Computed values

We ran DFT (r2SCAN) on the (0 1 0) face of monoclinic Gd5Si2BO13 (Pm) and found that its surface energy per unit area is 1.14 J/m^2.
When the (0 0 1) face of tetragonal ThMn2Si2 (I4/mmm) is calculated with DFT (r2SCAN) (remark: on the Th side of (001), nearest to Th), the r2SCAN final-state (FS) energy of H2 split into neighbouring adsorbates is -1.14 eV.
When orthorhombic RbAu3Ga2 (Pnma) is calculated with DFT (r2SCAN), the shear modulus G is 22 GPa and the modulus of elasticity is 59 GPa.
We ran DFT (r2SCAN) on tetragonal Sr7Bi3O2 (I4/mmm) and found that its shear modulus G is 20 GPa and its modulus of elasticity is 51 GPa.
We ran the study of a defect (r2SCAN+rVV10, along one configuration coordinate) on Cr_In in cubic ordered In0.75Al0.25As (P-43m) and found that its defect luminescence FWHM at 300 K is 0.25 eV and its Huang–Rhys parameter S of the defect center is 8.8.
When beta-BaV2(P2O7)2 is calculated with r2SCAN+U, the cell volume per atom is 13.6 Å³ per atom. As measured, BaV2(P2O7)2 (C2/c) has a volume of 12.52 Å³/atom (diffraction).
When Sillén X1 phase BaBiO2Br is calculated with r2SCAN+rVV10, the density is 6.71 g/cm3, the energy relative to the most stable decomposition products is -76 meV per atom and the crystal binding energy relative to isolated atoms is 4.58 eV per atom.
When tetragonal ordered ZnSn0.5Ge0.5As2 (I-4) is calculated with r2SCAN+rVV10, the bulk elastic modulus is 68 GPa.
When orthorhombic TmCoGe (Pnma) is calculated with DFT (r2SCAN), the enthalpy of formation is -0.68 eV per atom.
When orthorhombic ZnZrN2 (Pna2_1) is calculated with hybrid DFT (HSE06), the calculated direct gap Eg^dir is 4.00 eV and the calculated Eg^SOC is 3.71 eV.
When monoclinic NaCa7Sn4Se16 (C2/m) is calculated with HSEsol, the total magnetic moment per atom is 0.00 μ_B/atom.
We ran r2SCAN+rVV10 on tetragonal Ba2CuO4 (I4/mmm) and found that its shear modulus G is 49 GPa and its modulus of elasticity is 127 GPa.
We ran r2SCANh on MgS (F-43m) and found that its cell volume per atom is 22.6 Å³ per atom. As measured, MgS (Fm-3m) has a volume of 17.61 Å³/atom (diffraction).
When the (105) surface of SrTh2As3 (Immm) is calculated with r2SCAN+rVV10, the workfunction is 2.94 eV.
When Be on Ga's site in Ga2BiP (I-42d) is calculated with a hydrogen-like model (on r2SCAN's band mass) (remark: a hydrogen-like estimate), the depth of the defect's deepest level from the nearer band edge is 0.01 eV and the Be acceptor binding energy measured from the VBM is 0.01 eV.
We ran r2SCAN+DMFT at 600 K with a fixed double counting on Ta6Fe7 mu phase (double counting: fixed, kelvin: 600) and found that its percentage of magnetic-ion-derived states at the poorer edge of the DMFT gap Eg, reported as 0 if Eg is zero or set by a wide band is 0.00 %.
When tetragonal Hf4NbN5 (I4/m) is calculated with DFT (r2SCAN), the Wulff shape elongation is 1, the flatness of the equilibrium crystal shape is 1.02, the area-weighted mean surface energy from the Wulff construction is 1.596 J/m^2, the formation energy ΔEf for a 5 nm crystallite is -1.585 eV per atom and the Wulff shape sphericity Ψ is 0.81.
We ran a hydrogen-like model (on r2SCAN+rVV10's band mass) on Sc_Ba in monoclinic BaBi2O4 (C2/m) (remark: a hydrogen-like estimate) and found that its HSE06 donor charge transition level below the conduction band minimum is 0.03 eV and its HSE06 depth of the defect's deepest level from the nearer band edge is 0.03 eV.
We ran DFT (r2SCAN) on triclinic Zn15Hf16RuO48 (P1) and found that its bulk elastic modulus is 191 GPa.
We ran hybrid DFT (HSE06) on cubic barium thorate (BaThO3) (Pm-3m) and found that its calculated electronic band gap is 4.62 eV.
When rhombohedral Ag3NSeO3 (R3c) is calculated with DFT (r2SCAN), the density is 6.46 g/cm3, the energy relative to the most stable decomposition products is 327 meV per atom and the crystal binding energy relative to isolated atoms is 3.15 eV per atom.
We ran the study of a defect (r2SCAN, against HSE06's band edges) on Ag_Si in triclinic ordered Ge0.1875Si0.8125 (P1) and found that its ΔEf of the defect at midgap under optimal growth conditions for its formation is 2.64 eV.
We ran r2SCANh on orthorhombic ordered Ba0.875Sr0.125Nb2O6 (Fmm2) and found that its enthalpy of formation is -3.10 eV per atom.
We ran DFT (r2SCAN) on the (131) surface of Zr3TaSi2 (Fmm2) and found that its surface energy per unit area is 2.24 J/m^2.
When Li3Ni2SbO6 (C2/m) is calculated with r2SCAN+U, the density is 5.26 g/cm3 and the energy relative to the most stable decomposition products is -28 meV per atom.
When tetragonal Be2PbSnP4 (I-4) is calculated with DFT (r2SCAN), the donor level depth EC − ED (hydrogenic model) is 23.8 meV, the orbit radius of a donor electron in the hydrogenic model is 20.5 angstrom and the ε_static (point-charge screening) is 14.5.
When trigonal MgSb4Te7 (P-3m1) is calculated with optB86b-vdW, the density is 6.14 g/cm3 and the energy relative to the most stable decomposition products is 2 meV per atom.
When the (1 0 1) face of monoclinic HgCd2Te3 (Cc) is calculated with r2SCAN+rVV10, the surface energy per unit area is 0.33 J/m^2.
When Ba2SiS4 (P21/m) is calculated with r2SCAN+rVV10, the density is 3.84 g/cm3, the energy relative to the most stable decomposition products is -40 meV per atom and the crystal binding energy relative to isolated atoms is 5.00 eV per atom. In the lab, Ba2SiS4 (orthorhombic, Pnma) shows a density of 3.88 g/cm³ (direct density measurement).
When the (2 1 0) face of orthorhombic VNiSi (Pnma) is calculated with DFT (r2SCAN), the workfunction is 4.82 eV.
When the (001) surface of FeB-type HfB (Pnma) is calculated with DFT (r2SCAN), the workfunction is 3.37 eV.
We ran a hydrogen-like model (on r2SCAN+rVV10's band mass) on Pb_As in rhombohedral As2Te2Se (R-3m) (remark: a hydrogen-like estimate) and found that its acceptor level position above Ev is 0.00 eV and its depth of the defect's deepest level from the nearer band edge is 0.00 eV.